{"formula": "GaZnSrBaPO3", "sg": "P4/nmm, no. 129", "xc": "HSE06+D3", "calculated minimum direct energy gap [eV]": 1.80, "calculated fundamental gap including spin–orbit effects [eV]": 1.77, "ρ_calc [g/cm3]": 5.95, "formation energy ΔE_cp relative to the most competing phases [meV/atom]": 117}
{"formula": "InCdNaBr4", "sg": "Pnma, no. 62", "xc": "HSE06", "calculated minimum direct energy gap [eV]": 3.17, "calculated fundamental gap including spin–orbit effects [eV]": 3.10}
{"formula": "MoO3", "sg": "R-3", "xc": "HSE06", "calculated minimum direct energy gap [eV]": 4.23, "experimental value": "MoO3 (orthorhombic alpha-MoO3, Pnma): smallest direct gap = 3.2 eV (nanostructure, diffuse reflectance spectroscopy)"}
{"formula": "Sn3GaAg7EuTe4Se8", "sg": "P1, no. 1", "xc": "HSE06", "calculated minimum direct energy gap [eV]": 0.78}
{"formula": "Pb2GeO6", "sg": "P42/mnm", "xc": "HSE06", "calculated minimum direct energy gap [eV]": 0.66}
{"formula": "Re2HfN6", "sg": "Pbcn, no. 60", "xc": "HSE06", "calculated minimum direct energy gap [eV]": 2.13, "calculated fundamental gap including spin–orbit effects [eV]": 1.94}
{"formula": "Gd4InAl3Ta2O16", "sg": "P21", "xc": "HSE06", "calculated minimum direct energy gap [eV]": 2.45}
{"formula": "CdS", "sg": "P42/mnm", "xc": "r²SCAN", "calculated minimum direct energy gap [eV]": 1.72, "experimental value": "CdS (P63mc): band gap = 2.5 eV"}
{"formula": "HfBe2Ba2O6", "sg": "C2/m, no. 12", "xc": "r²SCAN", "calculated minimum direct energy gap [eV]": 5.19}
{"formula": "Hf7O16C", "sg": "P2_1, no. 4", "xc": "HSE06", "calculated minimum direct energy gap [eV]": 5.89}
{"formula": "CaPbO3", "sg": "R3c", "xc": "HSE06", "calculated minimum direct energy gap [eV]": 1.86, "calculated fundamental gap including spin–orbit effects [eV]": 1.85, "ρ_calc [g/cm3]": 7.00, "formation energy ΔE_cp relative to the most competing phases [meV/atom]": 31}
{"formula": "AlZnAsS", "sg": "R3m, no. 160", "xc": "r²SCANh", "calculated minimum direct energy gap [eV]": 2.38, "calculated fundamental gap including spin–orbit effects [eV]": 2.29, "ρ_calc [g/cm3]": 3.90, "formation energy ΔE_cp relative to the most competing phases [meV/atom]": 3}
{"formula": "Sn2KI4Br", "sg": "Cmcm, no. 63", "xc": "r²SCANh", "calculated minimum direct energy gap [eV]": 1.94, "ρ_calc [g/cm3]": 3.87, "formation energy ΔE_cp relative to the most competing phases [meV/atom]": 43}
{"formula": "InSbO4 (indium antimonate)", "sg": "P2_1/c, no. 14", "xc": "HSE06", "calculated minimum direct energy gap [eV]": 2.74, "calculated fundamental gap including spin–orbit effects [eV]": 2.74}
{"formula": "AlBe2CN", "sg": "P6_3cm, no. 185", "xc": "HSE06", "calculated minimum direct energy gap [eV]": 4.17}
{"formula": "Li3InV2O8", "sg": "R3", "xc": "r²SCAN", "calculated minimum direct energy gap [eV]": 3.66}
{"formula": "ZnSnP2 (zinc tin diphosphide)", "sg": "Cm, no. 8", "xc": "HSE06", "calculated minimum direct energy gap [eV]": 1.12, "experimental value": "ZnSnP2 (I-42d): band gap = 1.67 eV (295 K, band-to-band photoluminescence)"}
{"formula": "Y2HfS5", "sg": "C2/m", "xc": "HSE06", "calculated minimum direct energy gap [eV]": 2.58, "calculated fundamental gap including spin–orbit effects [eV]": 2.36, "ρ_calc [g/cm3]": 4.13, "formation energy ΔE_cp relative to the most competing phases [meV/atom]": 43}
{"formula": "BiSr2I", "sg": "C2/c, no. 15", "xc": "HSE06", "calculated minimum direct energy gap [eV]": 1.51, "calculated fundamental gap including spin–orbit effects [eV]": 1.11}
{"formula": "Hf2Tl2O5", "sg": "P-1, no. 2", "xc": "HSE06", "calculated minimum direct energy gap [eV]": 2.62, "calculated fundamental gap including spin–orbit effects [eV]": 2.21}
{"formula": "Ca4SbSe3", "sg": "Immm, no. 71", "xc": "HSE06", "calculated minimum direct energy gap [eV]": 0.94}
{"formula": "VAlBeO4", "sg": "Pnma, no. 62", "xc": "HSE06", "calculated minimum direct energy gap [eV]": 3.17}
{"formula": "KNbSe2", "sg": "P63/mmc", "xc": "HSE06", "calculated minimum direct energy gap [eV]": 1.32, "calculated fundamental gap including spin–orbit effects [eV]": 1.10}
{"formula": "defect chalcopyrite zinc selenogallate", "xc": "HSE06", "calculated minimum direct energy gap [eV]": 2.57, "calculated fundamental gap including spin–orbit effects [eV]": 2.42, "experimental value": "band gap = 2.2 eV (defect chalcopyrite, 298 K, approximate), band gap = 2.47 eV (powder, 295 K, diffuse reflectance)"}